First-principles data

Within PBEsol, ZnCdYLa in P4mm is found to have a volume of 25 Å³ per atom. Within r²SCAN, Ru2CaAs2 in I4/mmm is found to have a volume of 18 Å³ per atom. As measured, unstrained Al2Se3 (Cc) has a volume of 24.63 Å³/atom (diffraction). Within PBEsol+D3(BJ), Al2Se3 in Cc (+2% biaxial strain in the (001) plane) is found to have a volume of 24 Å³ per atom. Within rVV10, Sc2GeO4 in R-3m is found to have a volume of 15 Å³ per atom. Within r2SCAN+D3(BJ), Nb2HfSrO8 in P-3m1 is found to have a volume of 17 Å³ per atom. Within vdW-DF-cx, LaNiCuGa in R3m is found to have a volume of 18 Å³ per atom. Mo3NbTi2N6 in R3 was studied in r2SCAN+SOC, where its volume equals 10 Å³ per atom. Within r2SCAN+D3(BJ)-ATM, Ga5AlN6 in Cmmm is found to have a volume of 9 Å³ per atom. CoRhTa in P6_3/mmc was studied in HSE06, where its volume equals 13 Å³ per atom. Within HSE06, InTl3P2As2 in C2 is found to have a volume of 28 Å³ per atom. Within PBEsol, γ-Ge3N4 in Fd-3m (+1% uniaxial strain along [001]) is found to have a volume of 10 Å³ per atom. TiIn3 in I4/mmm was studied in HSE12s, where its volume equals 21 Å³ per atom.